First-principles data

CoRu (Pmma), pH: 1; a Pourbaix diagram (r2SCAN, with tabulated energies of ions and oxides); thermodynamic driving force for aqueous decomposition at pH 1 and a potential of 0.4 V: 0.98 eV atom⁻¹; proportion of atoms other than O and H forming aqueous or gaseous species at 0.4 V and pH 1: 50 %; volume of O-bearing solid corrosion products normalized to the volume of material consumed (pH 1, 0.4 V): 0.0